Task: estimate the DFT (r2SCAN) result for Zr2CS MAX phase in P63/mmc.
Answer: density 6.06 g/cm³, energy above competing phases -55 meV/atom, cohesive energy 7.04 eV/atom and states at Fermi level 0.18 per eV per atom
When Zr2CS (P63/mmc) is measured, the density is 6.2 g/cm³.

Q: What does r²SCAN+rVV10 give for the tin bromide SnBr2 in Pnma?
A: The hole mass in the heaviest direction is 1.953 mₑ, the holes' distance to the next band at their edge is 0.43 eV and the limited density-of-states mass of the electrons is 1.98 mₑ.

Task: estimate the PBEsol against the same mixture result for NbMoSeS2 in P21/m (compare: mixture).
Answer: energy in PBEsol above the mixture of its competing phases 44 meV per atom

Q: What does r²SCAN with independent particles and HSE06's gap, where absorption reaches 1 per μm give for sulvanite-type TaCu3S4 (remark: by direct transitions alone, 0.53 eV above the indirect gap)?
A: The photon energy at which absorption reaches 1 per μm is 3.46 eV.

Task: estimate the r²SCAN+rVV10 result for Na3AlP2O8 in P-4c2 (remark: without LO-TO splitting).
Answer: highest zone-center phonon frequency 1178 cm⁻¹

Q: What does PET-OMAD, anharmonic (SCPH) (on a structure that the potential relaxed and DFT didn't) give for the silver bismuth fluoride AgBiF4 in P4/mmm (temperature: 300)?
A: The lowest static frequency in the superlattice at 300 K by SCPH in a learned potential is -48 cm⁻¹, the static frequency of the softest mode that doubles the cell at 300 K by SCPH in a learned potential is -48 cm⁻¹, the static frequency of the lowest optical mode at Γ, if it's polar, at 300 K by SCPH in a learned potential is 61 cm⁻¹ and the anharmonicity σ at 300 K by SCPH in a learned potential is 0.42.

Task: estimate the DFT (r2SCAN) result for NaHoIn6 intermetallic in P4/mmm.
Answer: formation energy -0.3 eV per atom

Task: estimate the DFT (r2SCAN) result for CrTlGeS4 in Pm.
Answer: formation energy -0.6 eV per atom

Task: estimate the DFT (PBEsol) result for delta′-Ti2N in I41/amd.
Answer: net magnetic moment 0.0 μB per atom

Q: What does HSE06, of the electrons alone, at long wavelengths give for the rubidium niobium oxide RbNbO2 in P6_3/mmc?
A: The birefringence is 1.111 and the refractive index is 2.850.

Q: What does r²SCAN+rVV10 give for LiYS2 in R-3m?
A: The change of the mean refractive index with pressure is 17.12 10⁻³ per GPa, the largest stress-optic coefficient is 5.61 per TPa, the largest acousto-optic figure of merit for longitudinal sound is 19.24 10⁻¹⁵ s³/kg and the largest Brillouin figure n⁷p²/ρv is 526 10⁻⁹ m² s/kg.

Q: What does r²SCAN+rVV10 with independent particles and HSE06's gap, at long wavelengths give for the cesium silver iodide Cs2AgI5 in Pm?
A: The long-wave birefringence by independent particles is 1.255 and the long-wave refractive index by independent particles is 2.39.

Q: What does DFT (PBEsol) give for NaLa2Cu2Br2 in P-6m2?
A: The phonon-limited resistivity at 300 K along the best direction is 103.09 μΩ cm, the ratio of the highest to the lowest resistivity by direction is 32.85 and the resistivity at 300 K of a square wire 8 nm wide is 123.8 μΩ cm.

Task: estimate the DFT (r2SCAN) result for Na3LuSi2O8H2 in C2/c.
Answer: density 3.85 g/cm³, energy above competing phases 26 meV/atom and cohesive energy 5.30 eV/atom

Task: estimate the DFT (r2SCAN) result for the potassium bismuth oxide KBiO2 in C2/c.
Answer: electronic permittivity 3.95, lowest optical vibration 66 cm⁻¹, highest vibration at Γ, with the longitudinal shift 590 cm⁻¹ and frequency of K in step with its own copies 140 cm⁻¹

Q: What does DFT (r2SCAN) give for KNa2B3O6 in C2/c?
A: The formation energy is -2.4 eV per atom.

Q: What does harmonic phonons (r²SCAN+U, with PBEsol+U's Born charges) give for FeO in C2/c?
A: The lowest optical phonon at Γ (negative if imaginary) by r2SCAN+U is 138 cm⁻¹, the highest phonon at Γ without the LO shift by r2SCAN+U is 521 cm⁻¹, the lowest phonon among the waves that double the cell (negative if imaginary) by r2SCAN+U is 95 cm⁻¹, the most imaginary phonon (negative, or 0 if there is none) by r2SCAN+U is 0 cm⁻¹, the top of the phonon spectrum by r2SCAN+U is 576 cm⁻¹ and the mean phonon frequency by r2SCAN+U is 286 cm⁻¹.
Experimentally, FeO (rock salt, Fm-3m) has a highest zone-centre phonon of 320 cm⁻¹ (inelastic neutron scattering).

Q: What does an independent-particle absorption spectrum (r²SCAN, shifted to HSE06's gap) give for the rubidium silver gold hydride Rb2AgAuH6 in I4/mmm?
A: The electronic permittivity by independent particles is 4.56, the long-wave birefringence by independent particles is 0.277, the long-wave refractive index by independent particles is 2.14, the Abbe number is 6.0, the spread of the onset of absorption between polarisations is 0.34 eV and the theoretical height of the onset of absorption above the band gap is 0.08 eV.

Task: estimate the hybrid DFT (HSE06) result for orthorhombic BeSiN2.
Answer: theoretical band gap 6.5 eV

Task: estimate the r²SCAN+rVV10, from the optical spectrum result for YCCl in C2/m.
Answer: plasma energy of the free electrons 3.94 eV

Task: estimate the DFT (r2SCAN) result for α-V2O5 in Pmmn.
Answer: hole mass in the heaviest direction 11.94 mₑ, holes' distance to the next band at their edge 0.02 eV, electrons' least distance to the next band, among the states near their edge 0.00 eV, holes' least distance to the next band, among the states near their edge 0.00 eV and complexity factor of the electrons 1.1

Q: What does hybrid DFT (HSE06) give for MgBa2B2S6 in R-3m?
A: The net magnetic moment is 0.0 μB per atom.

Q: What does a hydrogen-like model (on r²SCAN's band mass) give for Li on Mg's site in MgBe2P2 in P-3m1 (remark: a hydrogen-like estimate)?
A: The defect's acceptor level, above the valence-band top is 0.03 eV and the defect's deepest level, from the nearer band edge is 0.03 eV.

Q: What does DFT (PBE) give for Y2MgZn2 intermetallic in Cmmm?
A: The volume is 23 Å³ per atom.

Q: What does DFT (r2SCAN) give for Mg2Hg intermetallic in I4_1/amd?
A: The formation energy is -0.2 eV per atom.
In the lab, Mg2Hg (phase not stated) shows a formation enthalpy of -79.9 kJ/mol (298 K, Knudsen effusion mass spectrometry).

Q: What does DFT (r2SCAN) give for TaC in R-3m?
A: The formation energy is -0.6 eV per atom.
As measured, TaC (Fm-3m) has a formation enthalpy of -34.1 kcal/mol (298.15 K).

Task: estimate the a calculation of effective masses (r²SCAN on HSE06's structure, without spin-orbit coupling) result for Ac4O5Te in P-3m1.
Answer: hole mass in the lightest direction 0.65 mₑ, holes' distance to the next band at their edge 0.00 eV, electrons' least distance to the next band, among the states near their edge 1.04 eV and holes' least distance to the next band, among the states near their edge 0.00 eV

Q: What does DFT (r2SCAN) give for GeTe in P6_3mc?
A: The theoretical band gap is 1.3 eV.
In the lab, GeTe (R3m) shows an optical gap of 0.8 eV (crystalline, approximate absorption edge, probably Burstein-shifted above the true gap).

Task: estimate the phonons alone in r²SCAN, at 300 K result for LiPd2Ag2 intermetallic in R-3m.
Answer: mean free path of electrons at 300 K in r2SCAN 34.9 nm

Task: estimate the r²SCAN+rVV10 result for the calcium yttrium telluride CaY2Te4 in Fd-3m.
Answer: formation energy -1.7 eV per atom

Q: What does DFT (r2SCAN) give for hexagonal BiPO4?
A: The net magnetic moment is 0.0 μB per atom.

Task: estimate the hybrid DFT (HSE06) result for Ag3SI in R3.
Answer: theoretical band gap 1.5 eV
In the lab, Ag3SI (β, Pm-3m) shows an optical gap of 1.11 eV (298 K, annealed, photoacoustic spectroscopy).